At the DFT (PBE) level, Ag2SrAs2 (#129) shows a volume of 22.8 Å³ per atom.
At the DFT (PBE) level, Ru2LaBaO6 (#225) shows a volume of 12.9 Å³ per atom.
At the PET-OMat-S (machine-learned potential) level, Ni2ThSi2 (#139) shows a volume of 15.9 Å³ per atom. When it is measured, the volume is 15.87 Å³/atom (diffraction).
At the rev-vdW-DF2 level, ordered NbSnS2.5Se1.5 (#8) shows a volume of 23.4 Å³ per atom.